DFT results

compound; space group; system; theory; remark; result; experiment
Al₆P₅As; P-4m2, #115; -; PBEsol; -; atomic volume 20.9 Å^3/atom; -
ScGa₂AlN₄; P3m1, #156; -; LDA; -; formation energy from the elements -1.27 eV per atom; -
Si5C; P3m1; -0.8% biaxial strain in the (0001) plane; r2SCAN; without LO-TO splitting; highest Γ-point phonon frequency 736 cm-1; -
MgBi₂O₆; P4₂/mnm, #136; uniaxial strain ε = +2% along [001]; r2SCAN; -; "strain energy 3.377 meV per atom; σ (uniaxial, tension positive) 4.131 GPa"; -
PdNiCu4; P4/mmm; -; SevenNet-l3i5 (machine-learned potential); -; bulk elastic modulus 159 GPa; -
SnGe₃S₄; P3m1, #156; -; HSE06; -; theoretical lowest direct bandgap 1.661 eV; Ge0.75Sn0.25S (Pnma): smallest direct gap = 1.43 eV (nanostructure, diffuse reflectance)
CuNiGe3O8; Cm; -; LDA+U+SOC; -; "max. atomic spin moment m_s 1.776 μ_B; largest orbital moment magnitude on any atom 0.334 μ_B"; -
Ag₂HgGeS₄; I-4, #82; -; optB88-vdW; -; atomic volume 23.8 Å^3/atom; -
Ni5PTe2; I4/mmm; on the lattice of Ni5AsTe2; HISS; -; theoretical E_gap 0.00 eV; -
CaYPt₂; P4/mmm, #123; +1.5% axial strain along [001] at fixed cross-section; r2SCAN; -; "mean nearest-neighbor separation 2.994 Å; shortest Pt nearest-neighbour distance 2.953 Å; maximum distance from Pt to its first-shell neighbors 3.816 Å"; -
SiC; P3m1, #156; -1.5% biaxial strain parallel to (11-20); PBEsol; without LO-TO splitting; highest Γ-point phonon frequency 953 cm-1; unstrained SiC (3-layer polytype, F-43m): highest zone-centre phonon = 795 cm⁻¹ (Raman)
K₂CdGeS₄; I-4, #82; -; AM05; -; formation energy from the elements -0.85 eV per atom; -
BaAgGa₆; P4/mmm, #123; -; optB88-vdW; -; theoretical E_gap 0.00 eV; -
K₃ScCl₆; R-3, #148; uniaxial strain ε = +2.4% along [0001]; LDA; -; atomic volume 28.0 Å^3/atom; -
B2AsN; P-4m2; +1% biaxial strain in the (001) plane; SG4; -; "strain energy 2.509 meV per atom; average in-plane stress (tensile positive) 4.326 GPa"; -
Zn₂HfO₄; C2/m, #12; -; PBEsol; without LO-TO splitting; highest Γ-point phonon frequency 727 cm-1; -
PdSb₂; Pnnm, #58; uniaxial strain ε = -2.4% along [010]; PET-OMAD-S (machine-learned potential); without LO-TO splitting; highest Γ-point phonon frequency 214 cm-1; -
MoSnS₂Se₂; P-6m2, #187; -; RPA@r2SCAN; -; formation energy from the elements -0.39 eV per atom; -
Sr₂Fe₂OS₂Cl₂; I4/mmm, #139; uniaxial strain ε = -2% along [001]; HSE06; -; total magnetic moment per atom 0.89 μB per atom; -
SbInSe₂; Cm, #8; -; BEEF-vdW; -; atomic volume 30.4 Å^3/atom; -
SnGe₄Si; Imm2, #44; at a pressure of 4.5 GPa; rMS-RPBEl; -; atomic volume 23.1 Å^3/atom; -
MnSnS₄; P2/m, #10; +3% shear, axes [010] and [001]; rVV10; -; "average DOS within approximately ±0.2 eV of the Fermi level 0.174 states/eV per atom; spin polarization near E_F -17.23 %; max. atomic spin moment m_s 2.836 μ_B; strain energy 2.644 meV per atom; shearing stress (τ) 1.368 GPa"; -
NaGeAs; R3m, #160; -; AM05; doubtful: it includes the strain energy of another functional's geometry; formation energy from the elements -0.26 eV per atom; -
Mg2Sc6NO; Fm-3m; -; PBEsol; -; theoretical E_gap 0.00 eV; -
BaHN; Pnma, #62; -; PBEsol; -; m_e* 0.44 mₑ; -
Cd4TeSe3; Pm-3m; -; r2SCAN; -; formation energy from the elements -0.56 eV per atom; -
Zr₃Mo; Immm, #71; -; rMS-RPBEl; -; theoretical E_gap 0.00 eV; -
Ga₇PAs₅Sb; R3m, #160; -; r2SCANh+SOC; -; theoretical E_gap 0.36 eV; -
Sr₂AuSb; Fm-3m, #225; -; r2SCAN; without LO-TO splitting; highest Γ-point phonon frequency 119 cm-1; -
NbIrTiAl; F-43m; -; OFR2; not the ground state; "average DOS within approximately ±0.2 eV of the Fermi level 0.564 states/eV per atom; average band velocity magnitude at E_F 2.392 10⁵ m/s; spin polarization near E_F -1.05 %; max. atomic spin moment m_s 1.478 μ_B"; -
Sn3TeS2Se3; P3m1; on the lattice of Pt3TeS2Se3; rVV10; without LO-TO splitting; highest Γ-point phonon frequency 294 cm-1; -
Mg₂ScPt₃; P4/mmm, #123; -; HSE06; without LO-TO splitting; highest Γ-point phonon frequency 350 cm-1; -